Calculated properties

PBEsol run on niobium vanadium oxide (NbVO5) (space group Cm), (0 1 0)-oriented surface, 7.4 Å thick layer finished: ionisation energy = 6.94 eV
r²SCAN run on SnSi3 (space group C2/m) finished: calculated minimum direct band gap = 0.530 eV
PBEsol run on Ga3Al2As2Sb3 (0 1 0) surface (space group Cm), 4.2 Å thick layer finished: mean nearest-neighbour (NN) spacing = 2.475 Å, extent of the slab's atomic coordinates along the surface normal = 3.138 Å, shortest nearest-neighbor distance = 2.399 Å
r²SCAN run on δ-TiH2 (1 1 1) surface (space group Fm-3m), 5.1 Å thick layer (remark: doubtful: it includes the strain energy of another functional's geometry) finished: surface energy = 1.35 J/m2
r²SCAN run on cobalt nickel silicide (Co2NiSi6) (space group C2/m), neutral Vac_Ni center, 36-atom host supercell, chemical potentials taken from the elemental phases (remark: doubtful: it includes the strain energy of another functional's geometry) finished: energy of formation = 2.82 eV
PBE run on AlGa7P7Sb (space group Cm) finished: m_e* = 0.14 mₑ
HSE06@PBE run on Cs2AgInCl6 double perovskite (space group Fm-3m) finished: calculated largest E_g near the Fermi energy = 2.375 eV, calculated ε(lowest unoccupied) − ε(highest occupied) = 2.375 eV
revPBE+D3(BJ) run on CsKAgSbCl6 (space group F-43m) finished: hole conductivity effective mass (directional harmonic mean) = 0.408 mₑ, shear modulus (VRH average) = 10.45 GPa, VRH Young's modulus = 27.85 GPa, ω_max(Γ) of the simulation cell = 278.4 cm⁻¹, Poisson's ratio (Voigt–Reuss–Hill average) = 0.333, longitudinal sound velocity v_l (polycrystalline) = 3.544 km s⁻¹
PBE run on Ni-Cu compound NiCu2 (space group Immm) finished: cell volume per atom = 11.5 Å³/atom
r2SCAN+D3(BJ) run on lithium tin fluoride (Li2SnF6) (space group P-31m), (10-10)-oriented surface, 8.7 Å thick layer finished: ionisation energy = 9.34 eV
PBE0@PBE run on MgZn2SeTe2 (1 0 0) surface (space group Imm2), 6.4 Å thick layer finished: conduction band minimum below the vacuum level = 3.02 eV
LDA run on La-Sn compound La3Sn4 (space group P21/m), Ge_Sn center (next to 7 La and 2 Sn), 1/16 substitution finished: density of states within about 0.4 eV of the Fermi energy = 0.530 states/eV per atom
PET-MAD-S 1.6 (machine-learned potential) run on rock-salt CsCl (space group Fm-3m) finished: cell volume per atom = 42.7 Å³/atom; vs expt.: volume 43.24 Å³/atom (diffraction)
HSE06 run on Ge2Sb2Te5 (space group Cm), (010) surface, 12.2 Å film finished: calculated minimum direct band gap = 0.822 eV; vs expt.: bulk Ge2Sb2Te5 (hexagonal, P-3m1): optical gap 0.5 eV
optB88-vdW run on tungsten sulfide (WS2) (space group P63/mmc), ultrathin sheet, 2 ML finished: conduction band minimum below the vacuum level = 4.18 eV; vs expt.: WS2 (R3m): electron affinity 3.62 eV (film, 1 layer, inverse photoemission with UPS)
PBE run on NbReSi (space group P-62m) finished: cell volume per atom = 15.0 Å³/atom
LDA run on CsRbSiBrI5 (0 1 0) surface (space group Imm2), 7.9 Å thick layer finished: calculated minimum direct band gap = 0.517 eV
rev-vdW-DF2 run on Zn2SSe (space group P3m1), neutral Vac_S center (site 1 of 2), 32-atom host supercell, chemical potentials taken from the elemental phases (remark: doubtful: it includes the strain energy of another functional's geometry) finished: energy of formation = 3.76 eV
r²SCAN run on lead tin telluride (PbSnTe2) (space group P-1), neutral Sn_Pb center, 32-atom host supercell finished: calculated largest E_g near the Fermi energy = 0.528 eV, calculated ε(lowest unoccupied) − ε(highest occupied) = 0.528 eV
PBEsol run on ScBiAlGaO6 (space group R3) finished: calculated E_g = 2.93 eV
PBE+D3(BJ) run on tetragonal SiS2 (1 1 0) surface (space group I-42d), 6.0 Å thick layer (remark: doubtful: it includes the strain energy of another functional's geometry) finished: surface energy = 0.75 J/m2
PBE run on CuPt-ordered GaAlAs2 (space group R3m), neutral Vac_As center (next to 3 Al and 1 Ga), 64-atom host supercell (remark: doubtful) finished: total spin magnetic moment of the cell = 0.500 μB, maximum spin magnetic moment on a single atom = 0.051 μB
LDA run on Ca3ZnO4 (space group P-43m) (remark: doubtful) finished: hole conductivity effective mass (directional harmonic mean) = 8.681 mₑ
PBE run on bcc Au (1 1 1) surface, 9.4 Å thick layer finished: workfunction = 4.93 eV; vs expt.: Au (Fm-3m): work function 5.3 eV (single crystal, (111) face)
WC run on zirconium nitride (ZrN) (space group P63/mmc), (10-10)-oriented surface, 11.1 Å thick layer finished: workfunction = 2.61 eV; vs expt.: ZrN (Fm-3m): work function 3.9 eV
HSE06@PBE run on MgGeP2 (1 1 0) surface (space group I-42d), 4.1 Å thick layer finished: conduction band minimum below the vacuum level = 4.03 eV
PW91 run on c-BN (1 1 0) surface, 5.1 Å thick layer finished: ionisation energy = 6.55 eV
PET-OMat-S (machine-learned potential) run on iridium platinum silicide (IrPt3Si4) (space group Pm), In_Si center (site 4 of 4), 1/16 substitution finished: substitution energy = 1.21 eV
PBE+D3 run on GeSiO4 (0 1 0) surface (space group P21/c), 10.9 Å thick layer (remark: doubtful: it includes the strain energy of another functional's geometry) finished: surface energy = 1.15 J/m2
rev-vdW-DF2 run on niobium tungsten selenide (NbWSe4) (space group P-6m2), Ta_Nb center, 1/4 substitution finished: density of states within about 0.4 eV of the Fermi energy = 0.392 states/eV per atom
PBE run on Ga4As3N (space group P-43m) (remark: doubtful) finished: density of states within about 0.4 eV of the Fermi energy = 0.105 states/eV per atom
r²SCAN run on In5P4As (space group R3m), (11-20) surface, 6.4 Å film finished: conduction band minimum below the vacuum level = 4.47 eV